Computed values

According to rev-vdW-DF2, 2H-tungsten diselenide (under 0.5 GPa) has a cell volume per atom of 20.4 Å³ per atom. In experiments on WSe2 (P63/mmc) at ambient pressure, the volume is 20.26 Å³/atom (diffraction).
According to PET-OMat-S (machine-learned potential), Al₄CuCoIr₂ (C222) has a cell volume per atom of 13.5 Å³ per atom.
At the AM05 level, PbCa₂SrTe₄ (P2/m) shows a cell volume per atom of 33.6 Å³ per atom.
According to r²SCAN, Tl₃K₂CsI₆ (Cm) has a cell volume per atom of 46.8 Å³ per atom.
According to AM05, PtMn₃ (Pm3̄m) ((110) plane strained biaxially by +1%) has a cell volume per atom of 11.7 Å³ per atom.
According to PET-OMat-S (machine-learned potential), B₃P₂Sb (Imm2) (under 4 GPa) has a cell volume per atom of 13.2 Å³ per atom.
According to MACE-MPA-0 (machine-learned potential), Ni₄CdSc (F4̄3m) has a cell volume per atom of 13.6 Å³ per atom.
According to AM05, Cs2MgH4 (I4/mmm) (+0.8% uniaxial strain along [100]) has a cell volume per atom of 20.0 Å³ per atom. Experimentally, unstrained Cs2MgH4 (Pnma) has a volume of 23.59 Å³/atom (diffraction).